Calculated properties

Task: estimate the DFT-PBEsol result for Ni ([001] axis strained uniaxially by -0.8%).
Answer: volume per atom 10.4 Å³ per atom
In experiments on unstrained Ni (Fm-3m), the volume is 10.94 Å³/atom (293 K, diffraction).

Q: What does DFT-PBEsol give for bcc In?
A: The volume per atom is 25.8 Å³ per atom.
In the lab, In (I4/mmm) shows a volume of 26.02 Å³/atom (diffraction).

Q: What does PET-OMat-S (machine-learned potential) give for ordered Mg0.5Zn0.5Se in P3m1?
A: The volume per atom is 25.3 Å³ per atom.

Task: estimate the DFT-PBEsol result for C6Ta5 in P6_3/mcm.
Answer: volume per atom 11.7 Å³ per atom

Q: What does PET-OMAD-S (machine-learned potential) give for ordered Mg0.5Cd0.25Zn0.25S in Pm (+1.5% (010) biaxial strain)?
A: The volume per atom is 22.6 Å³ per atom.

Q: What does PET-OMat-S (machine-learned potential) give for Ge6NbTa2 in C222 (+3% (010) biaxial strain)?
A: The volume per atom is 17.2 Å³ per atom.

Task: estimate the PET-OMat-S (machine-learned potential) result for CuIn3Ni in P3m1.
Answer: volume per atom 18.9 Å³ per atom

Q: What does revPBE give for NbO6Pb2Zr in P4/mmm (at p = 9 GPa)?
A: The volume per atom is 13.7 Å³ per atom.